[r²SCAN] La3Sn2Ga (space group P-3m1): volume = 30.1 Å³ per atom
[MS0] A15 V3Ir: volume = 13.3 Å³ per atom [lab value: volume = 13.70 Å³/atom (diffraction)]
[PET-OMAD-S (machine-learned potential)] Hg2Zn2Se3Te (space group Cm): volume = 26.8 Å³ per atom
[PET-OMat-S (machine-learned potential)] FeIr5 (space group Cmmm), -1.2% axial strain in the [100] direction: volume = 14.0 Å³ per atom
[PET-OMAD-S (machine-learned potential)] AlBNP (space group P3m1), (0001) biaxial strain, ε = +0.75%: volume = 11.6 Å³ per atom
[r²SCANh] AgHg2BSe2S2 (space group Pmn21): volume = 22.3 Å³ per atom
[non-SCC DFTB (tight binding)] SiC (space group P3m1), +1.5% axial strain in the [11-20] direction: volume = 10.7 Å³ per atom [lab value: unstrained SiC (R3m): volume = 10.33 Å³/atom (diffraction)]
[r²SCAN] Mg2HgZn2Se5 (space group I-4m2), 1.5 GPa: volume = 24.8 Å³ per atom
[HSE06+D3] YAlCl6 (space group C2): volume = 27.1 Å³ per atom
[PET-OMAD-S (machine-learned potential)] Sr2CuO3 (space group Immm), (010) biaxial strain, ε = -2%: volume = 13.8 Å³ per atom [lab value: unstrained Sr2CuO3 (Immm): volume = 14.54 Å³/atom (diffraction)]
[PET-MAD-S 1.6 (machine-learned potential)] BeHgS2 (space group P-4m2), -2.25% axial strain in the [001] direction: volume = 19.4 Å³ per atom
[r²SCAN] ordered Ga0.6In0.4Bi (space group I-4m2), (100) biaxial strain, ε = +2.4%: volume = 35.7 Å³ per atom
[r²SCAN] LiAgCdSiSe3Te (space group P1): volume = 26.2 Å³ per atom
[GGA-PBEsol] LaSi3 (space group Pmmn): volume = 19.0 Å³ per atom
[r²SCAN+rVV10] ScCuSnS3 (space group Cmc21): volume = 19.9 Å³ per atom
[HSE06+D3] Se (space group Cmme): volume = 31.4 Å³ per atom [lab value: Se (P21/c): volume = 30.28 Å³/atom (diffraction)]